[PBEsol] MgGe₂TeO₆ (Fm3̄m): formation energy = -1.18 eV/atom
[PBE] Mn₂In₂Al (Cmce): magnetic moment = 1.03 μB/atom
[LDA] Fe₄As (Pm3̄m): magnetic moment = 1.85 μB/atom
[PBEsol] HgBe3S3Se (P3m1): bulk modulus = 78 GPa
[r²SCAN] NaMgAs (P4/nmm), -1.5% uniaxial strain along [100], other dimensions held (remark: without LO-TO splitting): highest zone-center phonon = 320 cm-1
[r²SCAN] Li8IrO6 (R-3), at 2.5 GPa: lattice constant a = 5.366 Å, lattice constant c = 14.79 Å, density = 4.644 g/cm³, mean distance to the nearest neighbour = 1.894 Å, mean distance from the Ir site to its 6 nearest neighbours = 2.057 Å [lab value: Li8IrO6 (R-3) at ambient pressure: a = 5.415, c = 15.058 Å (X-ray diffraction)]
[r²SCAN] Ga4TeSeS2 (Fmm2), -0.5% uniaxial strain along [001]: volume = 24.5 Å³/atom
[PBE] CsLuS₂O₈ (C2/m), +1.5% biaxial strain in the (100) plane: volume = 19.1 Å³/atom